Benchmark for NH4LiSeO4 (Pna21)

### Volume
| source | value | notes |
|---|---|---|
| experiment | 10.64 Å³/atom | diffraction |
| r²SCAN | 10.56 Å³/atom | calculated |